{"compound": "HfSnSe2S2", "system": "sheet, uniaxial strain of -0.8% in the sheet plane, transverse to the shortest primitive vector", "method": "HSE06 hybrid DFT", "computed band gap [eV]": 0.28}
{"compound": "ordered In0.75Al0.25P0.5As0.5", "space_group": "C2", "method": "DFT (PBEsol)", "computed band gap [eV]": 0.65}
{"compound": "HfRu2IrO8 (hafnium ruthenium iridium oxide)", "space_group": "Pmmm", "method": "DFT (PBE)", "computed band gap [eV]": 0.00}
{"compound": "Li5TaO5 (lithium tantalum oxide)", "space_group": "C2/m", "method": "DFT (PBE)", "computed band gap [eV]": 3.74}
{"compound": "Co-Ni-In compound Co2NiIn", "space_group": "I4/mmm", "system": "(001) in-plane biaxial strain of +2.4%", "method": "r2SCAN meta-GGA", "computed band gap [eV]": 0.00}
{"compound": "Ga4P3As", "space_group": "P-4m2", "experiment": "GaP0.75As0.25 (alloy, F-43m): band gap 2.12 eV (300 K, indirect, single-crystal epitaxial film, optical measurement)", "method": "GW (G₀W₀@PBEsol)", "computed band gap [eV]": 1.83}
{"compound": "Ni-Cu-Sn compound Ni3Cu3Sn2", "space_group": "Pmm2", "method": "WC", "computed band gap [eV]": 0.00}
{"compound": "Rb2SnCl6 (rubidium hexachlorostannate)", "space_group": "Fm-3m", "experiment": "optical gap 4.42 eV (powder, diffuse reflectance)", "method": "AM05", "computed band gap [eV]": 2.35}
{"compound": "ordered Ba0.5Sr0.5TiO3", "space_group": "Imm2", "experiment": "Ba0.5Sr0.5TiO3 (alloy, Pm-3m): optical gap 3.96 eV (film)", "method": "mBJ", "computed band gap [eV]": 2.92}
{"compound": "ordered Na0.5Li0.5LaHf2O6", "space_group": "P1", "method": "HSE06 hybrid DFT", "computed band gap [eV]": 5.45}
{"compound": "ordered KSn0.5Ge0.5Br3", "space_group": "Pm", "system": "same cell size and shape as K2SnGeCl6", "method": "HSE06@PBE", "computed band gap [eV]": 3.14}
{"compound": "ZrW2", "space_group": "Fd-3m", "system": "-2.4% biaxial strain in the (001) plane", "experiment": "unstrained ZrW2 (Fd-3m): band gap 0 eV (a metal, no gap)", "method": "PW91", "computed band gap [eV]": 0.00}